Calculations on CdHgZnSe3 (space group P3m1) with PBEsol (remark: doubtful) yield an elastic stiffness constant C44 of 15.30 GPa, an isotropic Poisson ratio (VRH) of 0.361, a polycrystalline longitudinal elastic wave velocity v_l of 3.454 km/s, a polycrystalline transverse sound velocity of 1.612 km/s and a Debye temperature (elastic) of 181.5 K.
Calculations on Sc4Al3N7 (space group C2/m) with r2SCAN yield a mean distance between the aluminum site and the 6 closest atoms of 2.110 angstrom.
Calculations on NbSSe (space group P-6m2) (ordering with P-6m2 symmetry, 35% of pairs unlike) with PBE+D3(BJ) (remark: doubtful) yield an average DOS within approximately ±0.4 eV of the Fermi level of 0.694 states/eV per atom.
With PBEsol, we obtain for Sc3In2N5 (space group I4/mmm) (+1.5% biaxial strain in the (110) plane) an ε_⊥ (normal to the (110) plane) of -1.000 %.
With PBE+D4, we obtain for ε-GaTe a lowest ω_opt(Γ) (< 0 if imaginary) of -50.75 cm⁻¹.
Calculations on 1T-TaTe2 (space group P-3m1) with LDA (remark: doubtful: it includes the strain energy of another functional's geometry) yield a relative energy vs. the C2/m polymorph of 56.14 meV/atom.
As measured, unstrained CaBr2 (Pnnm) has a volume of 32.74 Å³/atom (diffraction). Calculations on rutile-type CaBr2 (uniaxial [110] strain of -1%) with PBEsol yield a V/N of 32.6 Å3/atom.
With r2SCAN, we obtain for Ge3Si3N8 (space group R3) ((0001) plane strained biaxially by -1.2%) a calculated VBM–CBM gap of 3.66 eV.
With LDA, we obtain for alpha-Ti (space group P63/mmc) ((0001) plane strained biaxially by -2.4%) an average DOS within approximately ±0.2 eV of the Fermi level of 1.056 states/eV per atom, a ⟨v_F⟩ of 2.744 10⁵ m/s, an energy relative to the unstrained structure of 13.74 meV/atom and an average in-plane normal stress (+ tensile, − compressive) of -4.886 GPa.
Calculations on Na4Br3Cl (space group Pm-3m) with GLLB-SC yield a reciprocal of the direction-averaged inverse hole effective mass of 1.284 m_e.
With revPBE, we obtain for Ba2HfZrO6 (space group P4/mmm) a conduction-band effective mass of 0.50 m_e.
With r²SCAN+rVV10, we obtain for TaMo3S7Te (space group Cm) an average DOS within approximately ±0.4 eV of the Fermi level of 0.231 states/eV per atom.